Calculated properties

Within B3PW91, CsPbI2Br perovskite [P4/mmm, #123] is found to have a calculated minimum direct band gap of 2.367 eV.

rhombohedral CsLiTa2O6 [R3m, #160] was studied in HSE06@PBE, where its calculated minimum direct band gap equals 4.484 eV.

Within DFT (PBEsol), a sheet of ZrNCl is found to have a calculated minimum direct band gap of 1.789 eV.

Within PBE0, hexagonal GaNbC2 [P63mc, #186] is found to have a calculated minimum direct band gap of 2.352 eV.

Within HSE06 hybrid DFT, orthorhombic Ga6PAs3Sb2 [Pmm2, #25] is found to have a calculated minimum direct band gap of 1.251 eV.

WZ InP was studied in HSE06 hybrid DFT, where its calculated minimum direct band gap equals 1.105 eV. As measured, InP (P63mc) has a band gap of 1.42 eV (nanostructure, 300 K, photoluminescence).

Within DFT (PBE), TiSi2O6 [C2] (-0.5% biaxial strain in the (100) plane) is found to have a calculated minimum direct band gap of 4.368 eV.

Within DFT (PBEsol), a sheet of ZnWO4 (biaxially strained in plane by +1%) is found to have a calculated minimum direct band gap of 3.630 eV.